Simulation summary

HfMoP2 [Imm2] by PET-OMat-S (machine-learned potential) => volume 16.2 Å³/atom
GaAl5P6 [Cm] by HSE06 hybrid DFT => theoretical widest gap near the Fermi level 2.764 eV, theoretical gap between filled and empty levels 2.764 eV
3R-WS2 [R3m], sheet, 1 layer by rev-vdW-DF2 (remark: doubtful: it includes the strain energy of another functional's geometry) => formation energy -0.89 eV/atom
L12 TiZn3 [Pm-3m], (111) surface, 13.4 Å film by optB86b-vdW (remark: doubtful: it includes the strain energy of another functional's geometry) => surface energy 1.66 J/m2
3R-MoSe2 [#160], sheet, 3 layers thick by HSE06@PBE (remark: doubtful) => electron affinity 3.74 eV
CuAu-ordered InCuSe2, Zn substitutional on In, substitution level 1/8 by DFT (PBE) (remark: doubtful) => substitution energy -0.03 eV
Al3CuCoIr [#99], Cd substitutional on Al (next to 4 Cu and 4 Ir), substitution level 1/12 by r2SCAN meta-GGA => lattice constant a 2.927 Å, lattice constant c 9.032 Å, mean distance from the doped site to its 8 nearest neighbours 2.717 Å, change in volume per atom 2.369 %
α-cristobalite SiO2, (001) surface plane, d_slab = 5.2 Å by DFT-LDA => theoretical smallest direct gap 3.341 eV [experiment: bulk SiO2 (P42/mnm): optical gap 8.75 eV (single crystal, 290 K, optical absorption threshold)]
ZnMgO2 [#123], (110) surface plane, d_slab = 10.5 Å by HSE06@PBE => theoretical smallest direct gap 4.535 eV [experiment: ZnMgO2 (alloy, P63mc): band gap 4.5 eV (film)]
PdCoGe2 [#31], (100) surface plane, d_slab = 6.8 Å by DFT (PBE) (remark: doubtful: it includes the strain energy of another functional's geometry) => surface energy 1.39 J/m2
Co4NbTa [#216], neutral Ta-on-Co antisite, 24-atom host supercell by DFT (PBE) => density of states within about 0.4 eV of the Fermi level 1.401 states/eV per atom, largest spin moment on one atom 0.002 μB
4H-SiC [P63mc], (10-10) surface, 5.3 Å film, hydrogen-capped by HSE06@PBE => ionization potential 5.74 eV
Rh2Th [#194], (10-10) surface plane, d_slab = 8.1 Å by r2SCAN meta-GGA => density of states within about 0.2 eV of the Fermi level 0.699 states/eV per atom
Nb5Te4 [I4/m], (001) surface, 3.6 Å film by DFT (PBEsol) => surface energy 1.33 J/m2
α-AgF2 by r²SCAN+D3(BJ) => formation energy -1.30 eV/atom [experiment: formation enthalpy -354 kJ/mol (298.15 K)]
NbW2TaC3 [#8] by DFT (PBEsol) => density of states within about 0.4 eV of the Fermi level 0.392 states/eV per atom, energy of mixing from Ta3NbC3 and W3NbC3 in the R3m structure 9.707 meV/atom